B2NAs, freestanding sheet; HSE; calculated direct gap Eg,dir: 2.159 eV
Ag3CuSe2 (space group No. 72); HSE; calculated direct gap Eg,dir: 1.514 eV
Li2PbSnS2Se2 (space group No. 3), (001) in-plane biaxial strain of -1.5%; GGA-PBEsol; calculated direct gap Eg,dir: 1.770 eV
PbN3Br (space group No. 11); GW (G0W0 from r2SCAN); calculated direct gap Eg,dir: 4.382 eV; median of the optical transition energies: 6.694 eV
Mg2CdGeO4 (space group No. 8); r²SCAN; calculated direct gap Eg,dir: 1.328 eV
ordered Ga2Sb1.5As3.5 (space group No. 146); HSE; calculated direct gap Eg,dir: 0.528 eV
HfSn4S7Se3 (space group No. 156); GW (G0W0 from HSE06); calculated direct gap Eg,dir: 2.231 eV
GaAl5B2N8 (space group P3m1); DFT-LDA; calculated direct gap Eg,dir: 3.622 eV
SnSi2O6 (space group No. 21), (001) in-plane biaxial strain of -2.4%; mBJ; calculated direct gap Eg,dir: 5.705 eV
C26H16O2 (space group P21/c), at 1 GPa; r2SCAN+D4; calculated direct gap Eg,dir: 1.906 eV
Gd2S3-type scandium oxide; DD-RSH-CAM; calculated direct gap Eg,dir: 4.989 eV; vs measured: Sc2O3 (cubic, Ia-3): band gap = 6.0 eV
Mg3CdPbSeTe4 (space group No. 8); DD-RSH-CAM; calculated direct gap Eg,dir: 2.716 eV
Ca2LaAgS4 (space group No. 10); r²SCAN; calculated direct gap Eg,dir: 1.795 eV
HfSiO4 (space group I41/amd), -1% uniaxial strain along [001]; HSE (remark: doubtful: the k-points may have missed a band edge, or a crossing of bands); calculated direct gap Eg,dir: 7.664 eV
SbP3N4 (space group No. 8); HSE (remark: doubtful: the gap is so narrow that the bands may be crossed or inverted); calculated direct gap Eg,dir: 0.150 eV
PbSi4O9 (space group No. 188); HSE; calculated direct gap Eg,dir: 5.106 eV
Rb2Si2Se5 (space group No. 15), biaxially strained by -3.6% in the (001) plane, cell otherwise fixed; GW (G0W0 from PBEsol); calculated direct gap Eg,dir: 3.888 eV
K2TeBr4I2 (space group No. 12), biaxially strained by -3% in the (010) plane, cell otherwise fixed; GGA-PBEsol; calculated direct gap Eg,dir: 2.007 eV
orthorhombic CHN; HSE03; calculated direct gap Eg,dir: 8.282 eV; directionally averaged hole effective mass (harmonic mean): 2.903 m_e
ordered Ga0.625Al0.375Te0.125Se0.875 (space group No. 156); LC-ωPBE; calculated direct gap Eg,dir: 5.874 eV
ordered MgPbSb0.5P0.5As (space group No. 1); HSE; calculated direct gap Eg,dir: 0.340 eV
rhombohedral germanium telluride, shear strain of +4.5% between the [1-100] and [11-20] directions; HSE12; calculated direct gap Eg,dir: 1.073 eV
RbBaCl3 (space group No. 127); HSE; calculated direct gap Eg,dir: 5.894 eV
fergusonite yttrium niobate; r2SCANh; calculated direct gap Eg,dir: 5.219 eV; vs measured: optical gap = 4.4 eV (at an unstated temperature, from Tauc plots of transmittance, on a single crystal)
ordered Sc0.375Ga0.125Al0.5N (space group No. 8), (010) in-plane biaxial strain of +2%; GW (G0W0 from r2SCAN); calculated direct gap Eg,dir: 4.455 eV
CH3PbNO (space group Pnma); HSE06+D3(BJ); calculated direct gap Eg,dir: 4.721 eV
HfSi2O6 (space group C222); PBE0@PBE; calculated direct gap Eg,dir: 7.745 eV
Ag6AsPS8 (space group No. 6); GGA-PBEsol; calculated direct gap Eg,dir: 0.540 eV
BeCd3TeS3 (space group No. 38); PBEsol+D3(BJ); calculated direct gap Eg,dir: 0.954 eV
ordered Mg0.5Hg0.25Zn0.25Se0.75S0.25 (space group No. 8), 3 GPa; PBE0-1/3; calculated direct gap Eg,dir: 3.580 eV
SnO (tin monoxide) (space group No. 31); HSE06+D3(BJ); calculated direct gap Eg,dir: 2.561 eV; vs measured: SnO (P4/nmm): smallest direct gap = 2.27 eV
ordered CaHf0.5Ti0.5O3 (space group No. 87), uniaxially strained by +2.4% along [100]; GW (G0W0 from r2SCAN); calculated direct gap Eg,dir: 4.777 eV